Calculated properties

According to optB88-vdW, a two-dimensional (2D) nanosheet of 1T-TiSe₂ (3 layers) has an average DOS within approximately ±0.2 eV of the Fermi level of 0.266 states/eV per atom.
In experiments on GeS (orthorhombic layered, Pnma), the ionisation energy is 5.74 eV (XPS). According to HSE06@PBE, GeS(112̄0) surface in R3m (7.5 Å film) has an IP of 5.2 eV.
At the SCAN level, the neutral Cu vacancy (site 1 of 3) in Au-Cu-Sn compound AuCuSn₂ in R3 (24-atom cell, from the pure elements) (remark: doubtful: it includes the strain energy of another functional's geometry) shows a formation energy E_f of 0.3 eV.
At the PBE level, a Ge dopant on an As site (site 1 of 4) in ordered InAs₀.₅Sb₀.₅ in P4mm (1 in 8) shows a substitutional energy of 0.3 eV.
At the optB88-vdW level, a (010) slab of Ti-Ta-Al compound TiTaAl₄ in Amm2 (3.9 Å film) shows a work function of 4.4 eV.
According to LDA, Ge substituting for Ga in zinc-blende GaAs in F-43m (1 in 16) has a computed energy of the lowest unoccupied state relative to the highest occupied state of 0.000 eV.
According to LDA, a two-dimensional (2D) nanosheet of 3R-MoSSe (1 layer) has a CBM effective mass of 0.54 m₀.
According to PBEsol, neutral C on the N site in Ta₄CN in P3̄m1 (24-atom cell, from the pure elements) has a formation energy E_f of 0.8 eV.
At the r2SCAN level, neutral S on the Sn site (next to 1 S and 5 Se) in ordered SnSe₁.₂₅S₀.₇₅ in Cm (24-atom cell, from the pure elements) shows a formation energy E_f of 2.8 eV.
As measured, Ag (Fm-3m) has a mean surface energy of 1.14 J/m². According to SevenNet-0 (machine-learned potential), Ag(111) surface (18.7 Å film) has a surface energy γ of 0.7 J m⁻².
According to revPBE, lead titanium oxide (PbTiO₃) in Cmm2 (under -0.5% of biaxial strain in the (110) plane) has a computed largest energy gap near the Fermi level of 1.733 eV and a computed energy of the lowest unoccupied state relative to the highest occupied state of 1.733 eV.
At the HSE06 level, neutral Se on the Pt site in a sheet of SnPtTeSSe₂ (36-atom cell) (remark: doubtful) shows an IP of 6.0 eV.
At the PBE+D3(BJ) level, Li₂BiSbO₆ in R3 (remark: doubtful) shows a hole eff. mass (directional harmonic avg.) of 3.539 m₀.
At the revPBE+D3(BJ) level, ordered In₀.₄Al₀.₆P₀.₆As₀.₄(112̄0) surface in R3m (8.1 Å film) shows an electron affinity χ of 3.9 eV.
At the PBE level, ordered Cd₀.₅Mg₀.₅Mo₀.₅W₀.₅O₄ in P2 shows a mean atomic volume of 12 A^3/atom.
According to PBEsol, SrBaZr2O6 in P4/mmm has a mean atomic volume of 14 A^3/atom.
At the PBE level, a neutral W vacancy in WTiSi2 in Imm2 (32-atom cell, from the pure elements) shows a formation energy E_f of 1.7 eV.
At the WC level, TaNbC2 in R-3m shows an average DOS within approximately ±0.4 eV of the Fermi level of 0.337 states/eV per atom.
According to HSE06, Ge2ZrTiO8 in P2/m has a computed E_gap of 2.9 eV.
At the r2SCAN+SOC level, a (110) slab of ruthenium iridium silicide (RuIrSi₂) in P4/mmm (19.0 Å film) shows a work function of 4.8 eV.
According to r2SCAN, a (100) slab of vanadium cobalt nickel silicide (VCoNiSi₆) in I4mm (5.4 Å film) (remark: doubtful: the cell's symmetry or starting geometry may have kept it from a lower structure) has a work function of 4.7 eV.
According to revPBE, a (001)-oriented film of scandium nitride (ScN) (about 11 Å thick, with Ti for the outermost Sc) has a work function of 2.9 eV.
According to MACE-MPA-0+D3(BJ) (machine-learned potential), ordered Ba₃Sn₀.₅Si₀.₅O₅ in I4̄2m has a formation energy per atom of -2.8 eV atom⁻¹.
At the PBEsol level, bismuth antimonide (Bi₃Sb) in Fm3̄m shows a mean atomic volume of 29 A^3/atom.